DFT results

We ran r2SCAN meta-GGA on BaRh2Sb (R-3m) and found that its volume per atom is 24.7 Å³/atom.
When BiCdZr (P4/nmm) is calculated with MACE-MPA-0 (machine-learned potential), the volume per atom is 25.4 Å³/atom.
When CoRh2Ru (P4/mmm) is calculated with r2SCAN meta-GGA (remark: doubtful), the volume per atom is 13.1 Å³/atom.
We ran r2SCAN meta-GGA on CdLi2SiTe4 (I-42m) and found that its volume per atom is 30.6 Å³/atom.
When Au2Sn2Sr (P-1) is calculated with GGA-PBEsol, the volume per atom is 24.8 Å³/atom.
When L12 titanium trialuminide is calculated with r2SCAN-L, the volume per atom is 15.3 Å³/atom.
When AgCa3In2 (P4/mmm) is calculated with PET-OMAD-S (machine-learned potential), the volume per atom is 26.3 Å³/atom.
We ran GGA-PBEsol on AsCaCu2Sb (P3m1) and found that its volume per atom is 20.5 Å³/atom.
We ran MACE-MPA-0 (machine-learned potential) on LiNaO4Ru2 (Fdd2) and found that its volume per atom is 10.1 Å³/atom.
Measurements on UO3 (Pm-3m) find a volume of 18.06 Å³/atom (diffraction). We ran GGA-PBEsol on high-pressure uranium(VI) oxide and found that its volume per atom is 13.2 Å³/atom.
When LaSi2Y (Amm2) is calculated with r2SCAN+D3(BJ), the volume per atom is 23.5 Å³/atom.
When GeNSc3 (P4/mbm) is calculated with PET-MAD-S 1.6 (machine-learned potential), the volume per atom is 16.4 Å³/atom.